Computed values

## cubic Hf4N (Pm-3m), -2.25% strain along [001], no Poisson relaxation
PET-OMat-S (machine-learned potential) results
min. optical phonon freq. at Γ (imag. as negative): 110.7 1/cm

## rhombohedral HfCoNiSi3 (R3m), +0.5% (0001) biaxial strain
PET-OMAD-S (machine-learned potential) results
min. optical phonon freq. at Γ (imag. as negative): 108.4 1/cm

## cubic Na3AuO (Pm-3m), ε_biax = +3% in the (001) plane, all other strains zero
MACE-MPA-0 (machine-learned potential) results
total energy per atom referenced to zero strain: 9.358 meV/atom
average in-plane stress (σxx + σyy)/2 (tensile > 0): 2.293 GPa

## rhombohedral calcium hexafluorozirconate (CaZrF6) (R-3), same cell size and shape as CaTiF6
MGGAC results
theoretical Eg: 8.05 eV

## monoclinic lanthanum scandate (LaScO3) (P21/m)
TASK results
theoretical direct band gap: 5.737 eV
observed: LaScO3 (Pnma): band gap = 6.0 eV (onset of optical conductivity)

## orthorhombic LiHTe (Ama2)
PET-OMAD-S (machine-learned potential) results
remark: doubtful: it relaxed to a cell whose proportions differ from the given one's by over 8%
mean atomic volume: 22.0 Å³ per atom

## monoclinic BiInSb2S6 (Cm)
HSE06+D3(BJ) results
min. optical phonon freq. at Γ (imag. as negative): 53.70 1/cm

## tetragonal RhPt3Zn4 (P4/mmm), applied [100]–[001] shear of +1.5%
r2SCAN results
remark: without LO-TO splitting
highest phonon wavenumber at q = 0 (without LO–TO splitting): 233 1/cm